First-principles data

Task: estimate the r²SCAN+rVV10 result for orthorhombic OsSbS (space group #43).
Answer: volume 18.5 Å³/atom

Q: What does DFT-r2SCAN give for monoclinic Na2Ba4(O2)5 (space group #12)?
A: The volume is 15.8 Å³/atom.

Task: estimate the DFT-r2SCAN result for rhombohedral CrBO3 (space group #167).
Answer: volume 8.6 Å³/atom
Experiment gives CrBO3 (R-3c) a volume of 8.59 Å³/atom (diffraction).

Q: What does r²SCAN+rVV10 give for orthorhombic Rh5InAs2 (space group #55)?
A: The volume is 15.5 Å³/atom.

Q: What does DFT-r2SCAN give for tetragonal NiRh3Al5O (space group #115)?
A: The volume is 12.6 Å³/atom.

Task: estimate the r²SCAN+D4 result for rhombohedral Al2SiS2 (space group #166).
Answer: volume 21.8 Å³/atom

Q: What does r²SCAN+rVV10 give for hexagonal BaPtSb (space group #187)?
A: The volume is 29.3 Å³/atom.

Q: What does DFT-r2SCAN give for monoclinic Ca2Bi2O7 (space group #15)?
A: The volume is 14.1 Å³/atom.

Task: estimate the r²SCAN+rVV10 result for trigonal Ta6C2NCl6 (space group #162).
Answer: volume 16.9 Å³/atom

Task: estimate the r²SCAN+rVV10 result for SbO(PO4) (space group C2/c).
Answer: volume 12.3 Å³/atom
Experimentally, it has a volume of 12.35 Å³/atom (diffraction).

Task: estimate the DFT-r2SCAN result for orthorhombic Sr2TaO4Cl (space group #57).
Answer: volume 18.9 Å³/atom

Task: estimate the DFT-r2SCAN result for orthorhombic Pt2PdSi (space group #62).
Answer: volume 14.7 Å³/atom